DFT results

Compound; Symmetry; Case; Theory; Remark; Atomic volume [Å3/atom]; expt.
B2 ScZn; -; -; DFT (r2SCAN); -; 18.5; volume = 18.80 Å³/atom (diffraction)
monoclinic CsH5KP; Cm; -; DFT (PBEsol); -; 17.8; -
TaNbVN3; P3m1; +0.5% biaxial strain in the (0001) plane; r2SCAN-L; -; 10.3; -
hexagonal tungsten iron antimonide W2Fe3Sb; P63/mmc; -; PET-OMat-S (machine-learned potential); -; 13.8; -
monoclinic barium calcium aluminum oxide BaCaAl2O5; Cm; -; DFT (PBEsol); -; 12.4; -
rhombohedral AsB2Bi; R3m; -2% [11-20] uniaxial strain; PET-MAD-S 1.6+D3(BJ) (machine-learned potential); -; 16.6; -
cubic Ge2In2S7; Fd-3m; under 6 GPa pressure; PET-OMAD-S (machine-learned potential); -; 18.9; -
Pb3SnSe2Te2; P4/mmm; -; PET-OMat-S (machine-learned potential); -; 32.2; -
triclinic ordered RbTe0.5Se0.5S2; P1; -1.2% [001] uniaxial strain; r2SCAN+D3(BJ)-ATM; -; 30.6; -
MoWCoNi2Si4; C2; at 16 GPa; DFT (PBEsol); -; 12.8; -
rhombohedral ordered InP0.5As0.5; R-3m; -; optB88-vdW; -; 28.7; -
rhombohedral nickel telluride Ni3Te4; R-3m; -; DFT (PBEsol); -; 19.6; -
Na4UO5; I4/m; -; SOGGA11; -; 15.0; -
tetragonal intermetallic WRh2; I4/mmm; -; TM; -; 14.4; -
tetragonal intermetallic Ru2RhCo4Ni; P4/mmm; -; rVV10; doubtful; 12.2; -
orthorhombic intermetallic Mn3Fe2Co2; Fmmm; under 6 GPa pressure; DFT (r2SCAN); doubtful: the run may have ended in a false, metastable or unconverged electronic or spin state; 11.1; -